TiZn2Ga (P4/mmm) (on the lattice of VZn2Ga) was studied in r2SCAN meta-GGA, where its nearest-neighbor distance averaged over all atoms equals 2.655 angstrom and its avg. NN distance at the Ti site (12 neighbors) equals 2.686 angstrom. Ba$_{2}$Pt$_{2}$SnSbGe$_{4}$ (Amm2) was studied in GGA-PBEsol, where its bulk modulus K equals 82 GPa. Within MACE-MPA-0 (machine-learned potential), Ti$_{2}$TaAlC$_{2}$ (P3m1) is found to have a G$_{H}$ of 118.4 GPa, an isotropic Young's modulus in the Voigt–Reuss–Hill (VRH) scheme of 288.9 GPa, an elastic constant C$_{11}$ of 379.6 GPa, an elastic constant C$_{12}$ of 116.6 GPa, an elastic constant C$_{13}$ of 85.02 GPa and an elastic constant C$_{33}$ of 253.1 GPa. GeSi2 (Imma) (at 2 GPa) was studied in rMS-RPBEl, where its calculated E$_{gap}$ equals 0.72 eV. Sr$_{2}$SiO$_{4}$ (distrontium silicate) (P2$_{1}$/m) (at 4 GPa) was studied in evGW0@r²SCAN, where its calculated E$_{gap}$ equals 7.49 eV. Within SevenNet-0 (machine-learned potential), AgZnVO$_{4}$ (I-4) is found to have a lowest zone-center optical phonon frequency (negative if imaginary) of 51.21 cm-1. Li2SrPbAs2 (P-3m1) (on the lattice of Li2SrPbSb2) was studied in HSE06+BSE, where its median optical excitation energy equals 2.014 eV. Within GGA-PBEsol, Cs3Ag2Cl2Br3 (I4/mmm) (-1% uniaxial strain along [110]) (remark: without LO-TO splitting) is found to have a highest phonon wavenumber at q = 0 (without LO–TO splitting) of 202 cm-1. Sc2InGaN4 (R3m) (+1.6% uniaxial strain along [0001]) was studied in SCAN+rVV10, where its calculated E$_{gap}$ equals 1.27 eV. Within r2SCAN meta-GGA, CO2 (I-4m2) is found to have a mean atomic volume of 8.0 Å^3/atom. Experimentally, CO2 (Pa-3) has a volume of 14.82 Å³/atom (150 K, diffraction). Ru$_{3}$Al$_{5}$ (P2/m) was studied in PET-MAD-S 1.6 (machine-learned potential), where its lowest zone-center optical phonon frequency (negative if imaginary) equals 90.60 cm-1. Au$_{2}$CuSbSe$_{4}$ (I-42m) (at 1 GPa) was studied in r²SCAN+SOC, where its mean atomic volume equals 25.0 Å^3/atom. Within HSE06+D3(BJ), Sr2AsPS6 (R3) is found to have a bulk modulus K of 28 GPa. Within GGA-PBEsol, anticotunnite lithia (-0.5% uniaxial deformation along [010]) is found to have a mean atomic volume of 7.6 Å^3/atom. Measurements on unstrained Li2O (Fm-3m) find a volume of 8.22 Å³/atom (diffraction). Cd$_{2}$Mg$_{3}$ZnTe$_{6}$ (P1) was studied in PBEsol+U (remark: doubtful: it includes the strain energy of another functional's geometry), where its energy of mixing ΔE$_{mix}$ (reference states: CdZn$_{2}$Te$_{3}$ and CdMg$_{2}$Te$_{3}$, both in space group Cc) equals 4.627 meV atom⁻¹. K$_{2}$AgTlI$_{4}$ (P2/m) was studied in rVV10, where its mean atomic volume equals 39.6 Å^3/atom.